Calculated properties

compound; space group; functional; calculated band gap [eV]; measured
CeHfF7; P21; hybrid DFT (HSE06); 4.79; -
kesterite CZGeS; I-4; r2SCAN+rVV10; 1.04; band gap = 2.25 eV (single crystal, spectroscopic ellipsometry at room temperature)
As4S; Pmma; DFT (r2SCAN); 0.54; -
sodium iodate; Pnma; DFT (r2SCAN); 4.19; -
LaV3O9; C222_1; HSEsol; 4.25; -
In3Te2; R-3m; DFT (r2SCAN); 0.00; -
La2MgO4; Cmce; G0W0 with spin-orbit coupling; 5.66; -
HgCd7Te8; F-43m; DD-r2SCANH with spin-orbit coupling; 1.20; -
alpha-BaZn2As2; -; hybrid DFT (HSE06); 0.76; BaZn2As2 (tetragonal ThCr2Si2-type (beta), I4/mmm): band gap = 0.23 eV (ceramic, four-probe dc conductivity)
Al5O3N3; Pmm2; hybrid DFT (HSE06); 5.04; -
zinc-blende ZnSe; F-43m; G0W0 with spin-orbit coupling; 2.70; band gap = 2.8 eV (0 K)
Ba3As14; P2_1/c; hybrid DFT (HSE06); 1.86; -
BiInS2; P2_1/m; r2SCAN+rVV10; 0.00; -
Ag2Ga2Se3S; C2; hybrid DFT (HSE06); 1.65; -
ZrWO4; I4_1/amd; hybrid DFT (HSE06); 2.69; -
chalcopyrite BeSnP2; -; hybrid DFT (HSE06); 1.64; -
Cu3MgFe2O8; R-3m; hybrid DFT (HSE06); 0.00; -
KCaBO3; C2/c; hybrid DFT (HSE06); 5.24; -
RuAl2; Fddd; DFT (r2SCAN); 0.17; band gap = 0.3 eV (polycrystal, 95% dense, Arrhenius fit of resistivity above 500 K)
YCoGe2; Cmcm; DFT (r2SCAN); 0.00; -
rock-salt stannous telluride; Fm-3m; r2SCAN+rVV10; 0.00; band gap = 0.3 eV (rock-salt, 0 K, direct)
ZnInGaS4; I-4; DFT (r2SCAN); 2.46; -
Na4LiH5; Immm; hybrid DFT (HSE06); 4.85; -
AlVO4; P-1; hybrid DFT (HSE06); 4.84; -